Calculated properties

[SevenNet-l3i5 (machine-learned potential)] tetragonal yttrium oxyfluoride: formation energy = -3.9 eV per atom [experiment: YOF (R-3m): formation enthalpy -4.266 eV/atom (powder, 298 K, oxide melt drop solution calorimetry)]
[PBEsol] cubic PtCu₃ [#221]: formation energy = -0.1 eV per atom [experiment: formation enthalpy -43.19 kJ/mol (powder, direct synthesis calorimetry)]
[PET-OMat-S (machine-learned potential)] orthorhombic TaSiCSn [#25]: formation energy = 0.5 eV per atom
[PBE] V2ZrTi2N5 [Cm]: formation energy = -1.4 eV per atom
[TPSS] trigonal Al₆N₃P₂As [#156] (remark: doubtful: it includes the strain energy of another functional's geometry): formation energy = -0.7 eV per atom
[revTPSS] hexagonal Sc₃Mn₃Sn₂ [#187] (remark: doubtful: it includes the strain energy of another functional's geometry): formation energy = -0.1 eV per atom
[PBE] rhombohedral Li₂ZrWO₆ [#146] (remark: doubtful: it includes the strain energy of another functional's geometry): formation energy = -2.6 eV per atom
[PBEsol] hexagonal GaGe [#194]: formation energy = 0.1 eV per atom
[PET-OMat-S (machine-learned potential)] MgSnN2 [P-6m2]: formation energy = -0.2 eV per atom
[PET-OMat-S (machine-learned potential)] Fe4Ni [C2/m]: formation energy = 0.1 eV per atom
[r2SCAN] rhombohedral CuBiTe₂ [#166]: formation energy = -0.1 eV per atom [experiment: CuBiTe2 (phase not stated): formation enthalpy -61.3 kJ/mol (298 K, EMF)]
[SevenNet-0 (machine-learned potential)] orthorhombic BaSnZr₂O₆ [#25]: formation energy = -2.9 eV per atom
[PET-MAD-S 1.6 (machine-learned potential)] orthorhombic AuTe₂I [#51]: formation energy = -0.2 eV per atom
[PET-MAD-S 1.6 (machine-learned potential)] rhombohedral Hf₂ZrCP [#160]: formation energy = -0.9 eV per atom
[PET-OMat-S (machine-learned potential)] PtPd2NiGe4 [Pm]: formation energy = -0.4 eV per atom
[PET-OMat-S (machine-learned potential)] monoclinic ordered Sn₀.₃₁₂₅Ge₀.₃₁₂₅Si₀.₃₇₅ [#8]: formation energy = 0.1 eV per atom